Computed values

formula; space group; case; measured; method; remark; result
Fe5B2Si; I4/mcm; -; a = 5.551, c = 10.336 Å (tetragonal Cr5B3 type, 300 K, powder XRD); DFT-r2SCAN; -; "lattice parameter a 5.546 angstrom; length of lattice vector c 10.27 angstrom; density 6.914 g/cm³; nearest-neighbor distance averaged over all atoms 2.106 angstrom; d_min(B–first shell) 1.843 angstrom; largest B–ligand distance in the first coordination shell 2.219 angstrom"
GeH3BCl5NSi; P2_1/m, No. 11; at 1 GPa; -; r2SCAN+D3(BJ); -; "lattice parameter a 7.288 angstrom; b lattice parameter 6.658 angstrom; length of lattice vector c 9.013 angstrom; density 2.324 g/cm³; nearest-neighbor distance averaged over all atoms 1.682 angstrom"
Ru2Co3PtAl6; P4/mmm, No. 123; -; -; DFT-r2SCAN; -; "lattice parameter a 2.948 angstrom; length of lattice vector c 17.32 angstrom; density 8.118 g/cm³; nearest-neighbor distance averaged over all atoms 2.508 angstrom"
Hf3TiN2; Amm2; +1% biaxial strain in the (001) plane; -; DFT-r2SCAN; -; "lattice parameter a 3.225 angstrom; b lattice parameter 7.589 angstrom; length of lattice vector c 7.230 angstrom; density 11.47 g/cm³; nearest-neighbor distance averaged over all atoms 2.167 angstrom; d_min(Ti–first shell) 2.110 angstrom"
ZrGe2; P6222; -; -; DFT-r2SCAN; -; "lattice parameter a 5.147 angstrom; length of lattice vector c 7.089 angstrom; density 7.243 g/cm³; nearest-neighbor distance averaged over all atoms 2.785 angstrom; min. NN distance for Zr 2.798 angstrom"
YScN2; C2/m; -; -; DFT-r2SCAN; -; "lattice parameter a 5.772 angstrom; b lattice parameter 10.02 angstrom; length of lattice vector c 5.754 angstrom; density 5.130 g/cm³; nearest-neighbor distance averaged over all atoms 2.302 angstrom; β (conventional cell) 109.1 degrees"
Na5NpO6; C2/m, No. 12; +0.75% biaxial strain in the (100) plane; Na5NpO6 (C2/m): a = 5.829, b = 9.996, c = 5.758 Å (298 K, powder X-ray diffraction, on the paper's own axes); DFT-r2SCAN; -; "lattice parameter a 5.769 angstrom; b lattice parameter 10.01 angstrom; length of lattice vector c 5.755 angstrom; density 4.778 g/cm³; nearest-neighbor distance averaged over all atoms 2.167 angstrom; d_min(O–first shell) 1.997 angstrom"
ordered Ta0.2Nb0.8C; R-3m, No. 166; at 6 GPa; -; DFT-r2SCAN; -; "lattice parameter a 3.147 angstrom; length of lattice vector c 38.57 angstrom; density 9.226 g/cm³; nearest-neighbor distance averaged over all atoms 2.221 angstrom; mean distance between the carbon site and the 6 closest atoms 2.226 angstrom"
Cd3S2Se; P6_3mc, No. 186; -; -; DFT-r2SCAN; -; "lattice parameter a 4.227 angstrom; length of lattice vector c 20.66 angstrom; density 4.989 g/cm³; nearest-neighbor distance averaged over all atoms 2.568 angstrom"
YSc2In2N5; R3m, No. 160; -; -; DFT-r2SCAN; -; "lattice parameter a 3.300 angstrom; length of lattice vector c 39.99 angstrom; density 6.318 g/cm³; nearest-neighbor distance averaged over all atoms 2.309 angstrom; d_min(In–first shell) 2.326 angstrom; largest In–ligand distance in the first coordination shell 2.345 angstrom"
HfZr3Ti3Ga; P3m1; -; -; DFT-r2SCAN; -; "lattice parameter a 6.124 angstrom; length of lattice vector c 9.764 angstrom; density 6.970 g/cm³; nearest-neighbor distance averaged over all atoms 2.921 angstrom"
ordered Ga0.875Al0.125Te0.25Se0.75; P3m1, No. 156; +1% uniaxial strain along [1-100]; -; r2SCAN+D3(BJ); -; "lattice parameter a 3.863 angstrom; length of lattice vector c 32.47 angstrom; density 4.954 g/cm³; nearest-neighbor distance averaged over all atoms 2.475 angstrom; d_min(Te–first shell) 2.603 angstrom; largest Te–ligand distance in the first coordination shell 2.608 angstrom"
ordered Sc0.6In0.4N; Immm, No. 71; +3% biaxial strain in the (100) plane; -; DFT-r2SCAN; -; "lattice parameter a 3.187 angstrom; b lattice parameter 4.718 angstrom; length of lattice vector c 16.56 angstrom; density 5.795 g/cm³; nearest-neighbor distance averaged over all atoms 2.276 angstrom; d_min(Sc–first shell) 2.231 angstrom"
Nb2Cu; P6_3/mmc, No. 194; at 20 GPa; -; DFT-r2SCAN; -; "lattice parameter a 4.367 angstrom; length of lattice vector c 5.283 angstrom; density 9.492 g/cm³; nearest-neighbor distance averaged over all atoms 2.561 angstrom; d_min(Cu–first shell) 2.521 angstrom; largest Cu–ligand distance in the first coordination shell 2.846 angstrom"
Zr2Mo3WO16; P1; -0.5% biaxial strain in the (001) plane; -; DFT-r2SCAN; -; "lattice parameter a 6.956 angstrom; b lattice parameter 6.962 angstrom; length of lattice vector c 7.489 angstrom; density 5.291 g/cm³; nearest-neighbor distance averaged over all atoms 1.833 angstrom; d_min(W–first shell) 1.718 angstrom"
HfPt3Se5Te3; P3m1, No. 156; -; -; r2SCAN+rVV10; -; "lattice parameter a 3.825 angstrom; length of lattice vector c 22.43 angstrom; density 9.002 g/cm³; nearest-neighbor distance averaged over all atoms 2.629 angstrom"
LaWO4; C2/c; +2% biaxial strain in the (010) plane; -; DFT-r2SCAN; -; "lattice parameter a 7.135 angstrom; b lattice parameter 11.36 angstrom; length of lattice vector c 5.224 angstrom; density 7.716 g/cm³; nearest-neighbor distance averaged over all atoms 1.993 angstrom; d_min(O–first shell) 1.860 angstrom"
SiO2; Cc, No. 9; +0.75% biaxial strain in the (001) plane; "SiO2 (Cc): a = 18.54, b = 4.99, c = 23.83 Å (X-ray diffraction, on the paper's own axes); unstrained SiO2 (tridymite, Cc): density 2.3 g/cm³"; DFT-HSE06; -; "lattice parameter a 5.137 angstrom; b lattice parameter 8.843 angstrom; length of lattice vector c 8.384 angstrom; density 2.096 g/cm³; nearest-neighbor distance averaged over all atoms 1.606 angstrom; d_min(O–first shell) 1.603 angstrom"
C20H10N2; P-1, No. 2; -; a = 3.79, b = 12.861, c = 13.503 Å (100 K, X-ray diffraction, on the paper's own axes); r2SCAN+D3(BJ); doubtful: two programs disagree under rVV10; lattice parameter a 3.761 angstrom
NbNi2Cu3Al2; P3m1, No. 156; -; -; DFT-r2SCAN; -; "lattice parameter a 4.024 angstrom; length of lattice vector c 7.540 angstrom; density 7.145 g/cm³; nearest-neighbor distance averaged over all atoms 2.420 angstrom"
CaIrO3; P6_322, No. 182; +1.5% biaxial strain in the (0001) plane; -; DFT-r2SCAN; -; "lattice parameter a 5.563 angstrom; length of lattice vector c 5.150 angstrom; density 6.744 g/cm³; nearest-neighbor distance averaged over all atoms 2.100 angstrom; d_min(Ca–first shell) 2.391 angstrom; largest Ca–ligand distance in the first coordination shell 2.391 angstrom"
Li3AcBi2; P-3m1, No. 164; -; -; DFT-PBEsol; -; "lattice parameter a 4.749 angstrom; length of lattice vector c 7.689 angstrom; density 7.362 g/cm³; nearest-neighbor distance averaged over all atoms 2.952 angstrom"
AgCu; P4/mmm; -2.25% uniaxial strain along [110]; unstrained AgCu (amorphous): density 9.75 g/cm³ (metallic glass); DFT-r2SCAN; -; "lattice parameter a 2.756 angstrom; length of lattice vector c 3.788 angstrom; density 9.896 g/cm³; nearest-neighbor distance averaged over all atoms 2.695 angstrom; d_min(Ag–first shell) 2.695 angstrom; largest Ag–ligand distance in the first coordination shell 2.756 angstrom"
C2H2Cl4; P2_1/c, No. 14; -; -; r2SCAN+D3(BJ); -; "lattice parameter a 6.364 angstrom; b lattice parameter 6.171 angstrom; length of lattice vector c 7.338 angstrom; density 2.010 g/cm³; nearest-neighbor distance averaged over all atoms 1.433 angstrom; β (conventional cell) 105.7 degrees"
CrAu3; I4/mmm, No. 139; -; -; DFT-PBEsol; -; "lattice parameter a 4.068 angstrom; length of lattice vector c 7.884 angstrom; density 16.36 g/cm³; nearest-neighbor distance averaged over all atoms 2.832 angstrom"
ZrRhCuIn; F-43m, No. 216; -; -; DFT-r2SCAN; -; "lattice parameter a 6.455 angstrom; density 9.200 g/cm³; nearest-neighbor distance averaged over all atoms 2.795 angstrom"
Hg2ZnSb2; P3m1; -0.5% biaxial strain in the (0001) plane; -; DFT-r2SCAN; -; "lattice parameter a 4.361 angstrom; length of lattice vector c 7.891 angstrom; density 9.071 g/cm³; nearest-neighbor distance averaged over all atoms 2.864 angstrom; d_min(Sb–first shell) 2.759 angstrom; largest Sb–ligand distance in the first coordination shell 3.141 angstrom"
C5FeSe5; C2/c, No. 15; -; -; r2SCAN+rVV10; -; "lattice parameter a 13.58 angstrom; b lattice parameter 7.676 angstrom; length of lattice vector c 11.34 angstrom; density 3.136 g/cm³; nearest-neighbor distance averaged over all atoms 1.692 angstrom; β (conventional cell) 113.7 degrees"
C40 NbSi2; P6_222, No. 180; -; a = 4.79, c = 6.583 Å (hexagonal, powder, X-ray diffraction), density 5.45 g/cm³ (hexagonal); DFT-r2SCAN; -; "lattice parameter a 4.794 angstrom; length of lattice vector c 6.575 angstrom; density 5.676 g/cm³; nearest-neighbor distance averaged over all atoms 2.574 angstrom; d_min(Nb–first shell) 2.611 angstrom; largest Nb–ligand distance in the first coordination shell 2.836 angstrom"
C17H22B10; P-1; at 1 GPa; C17H22B10 (P-1): a = 6.971, b = 11.76, c = 12.98 Å (single crystal, 293 K, single-crystal X-ray diffraction, on the paper's own axes); HSE06+D3; -; "lattice parameter a 6.613 angstrom; b lattice parameter 11.51 angstrom; length of lattice vector c 12.28 angstrom; density 1.327 g/cm³; nearest-neighbor distance averaged over all atoms 1.163 angstrom; d_min(B–first shell) 1.174 angstrom"
TiNb2Ru4Al; R-3m; R-3m order with 100% unlike pairs; -; DFT-r2SCAN; -; "lattice parameter a 4.369 angstrom; length of lattice vector c 21.52 angstrom; density 9.315 g/cm³; nearest-neighbor distance averaged over all atoms 2.668 angstrom"
C14H8Se2; Pbca; at 1 GPa; C14H8Se2 (Pbca): a = 6.542, b = 9.1, c = 19.268 Å (293 K, diffraction, on the paper's own axes); HSE06+D3; -; "lattice parameter a 6.399 angstrom; b lattice parameter 8.831 angstrom; length of lattice vector c 18.46 angstrom; density 2.128 g/cm³; nearest-neighbor distance averaged over all atoms 1.226 angstrom; d_min(Se–first shell) 1.867 angstrom"